monoclinic Hg₂MnCl₆ (space group C2/m, no. 12) by r²SCAN+U+rVV10 shifted to the HSE06 gap → static index of refraction (electronic only) 1.97, high-frequency dielectric constant 3.87, index of refraction at 589 nm 2.02, birefringence in the long-wavelength limit 0.067, birefringence at 589 nm 0.072, V-number 24
triclinic C₂₂H₂₄N₂NiO₈ (space group P1̄, no. 2) by r²SCAN+rVV10 shifted to the HSE06 gap → static index of refraction (electronic only) 1.87, high-frequency dielectric constant 3.49, index of refraction at 589 nm 1.96, birefringence in the long-wavelength limit 0.586, birefringence at 589 nm 0.751, lowest photon energy with direct absorption coefficient α_dir ≥ 1 μm⁻¹ 3.14 eV
orthorhombic Ba₃O₂(AsO₄) (space group Cmc2₁, no. 36) by r²SCAN shifted to the HSE06 gap → static index of refraction (electronic only) 2.09, high-frequency dielectric constant 4.36, birefringence in the long-wavelength limit 0.857, birefringence at 589 nm 1.012, lowest photon energy with direct absorption coefficient α_dir ≥ 1 μm⁻¹ 1.22 eV, theoretical excess of the optical onset over the energy gap 0.07 eV
TlMnSnCl5 (space group C2/c) by r²SCAN+U+rVV10 shifted to the HSE06 gap → static index of refraction (electronic only) 1.94, high-frequency dielectric constant 3.76, index of refraction at 589 nm 2.01, birefringence in the long-wavelength limit 0.038, birefringence at 589 nm 0.039, V-number 18
trigonal BaZn₂F₆ (space group P3̄1m, no. 162) by r²SCAN shifted to the HSE06 gap → static index of refraction (electronic only) 1.46, high-frequency dielectric constant 2.14, index of refraction at 589 nm 1.47, birefringence in the long-wavelength limit 0.001, birefringence at 589 nm 0.001, V-number 93
triclinic C₁₀H₁₀Br₄Cl₂N₂O₂U (space group P1̄, no. 2) by r²SCAN shifted to the HSE06 gap with spin–orbit coupling → static index of refraction (electronic only) 1.78, high-frequency dielectric constant 3.17, index of refraction at 589 nm 1.83, birefringence in the long-wavelength limit 0.256, birefringence at 589 nm 0.282, V-number 22
orthorhombic BaTiS₃ (space group Pnma, no. 62) by r²SCAN shifted to the HSE06 gap → static index of refraction (electronic only) 3.73, high-frequency dielectric constant 13.9, index of refraction at 589 nm 3.87, birefringence in the long-wavelength limit 0.022, birefringence at 589 nm 0.072, lowest photon energy with direct absorption coefficient α_dir ≥ 1 μm⁻¹ 0.83 eV [experimental value: BaTiS3 (P63/mmc): refractive index 3.37 (along c, polarised FTIR with ellipsometry); BaTiS3 (P63cm): size of the birefringence 0.8 (at 4000 nm, polarised FTIR reflectance with ellipsometry)]
CsTlSiTe2S (space group C2/m) by r²SCAN+rVV10 shifted to the HSE06 gap → static index of refraction (electronic only) 2.47, high-frequency dielectric constant 6.08, index of refraction at 589 nm 2.73, birefringence in the long-wavelength limit 0.162, birefringence at 589 nm 0.151, lowest photon energy with direct absorption coefficient α_dir ≥ 1 μm⁻¹ 2.56 eV
CuCoPdO4 (space group Imma) by r²SCAN+U shifted to the HSE06 gap → static index of refraction (electronic only) 3.56, high-frequency dielectric constant 12.6, index of refraction at 589 nm 3.80, birefringence in the long-wavelength limit 0.287, birefringence at 589 nm 0.639, lowest photon energy with direct absorption coefficient α_dir ≥ 1 μm⁻¹ 1.47 eV
KGaSiO4 (space group P31c) by r²SCAN shifted to the HSE06 gap → static index of refraction (electronic only) 1.57, high-frequency dielectric constant 2.45, index of refraction at 589 nm 1.58, birefringence in the long-wavelength limit 0.016, birefringence at 589 nm 0.017, V-number 66 [experimental value: KGaSiO4 (phase not stated): refractive index 1.579 (at 589 nm, greatest principal value)]
trigonal SrCa₃N₂I₂ (space group P3m1, no. 156) by r²SCAN shifted to the HSE06 gap → static index of refraction (electronic only) 2.22, high-frequency dielectric constant 4.95, index of refraction at 589 nm 2.34, birefringence in the long-wavelength limit 0.061, birefringence at 589 nm 0.076, V-number 13
monoclinic Hg₃VS₂F₆ (space group C2/m, no. 12) by r²SCAN+U+rVV10 shifted to the HSE06 gap → static index of refraction (electronic only) 1.98, high-frequency dielectric constant 3.92, index of refraction at 589 nm 2.03, birefringence in the long-wavelength limit 0.177, birefringence at 589 nm 0.196, V-number 28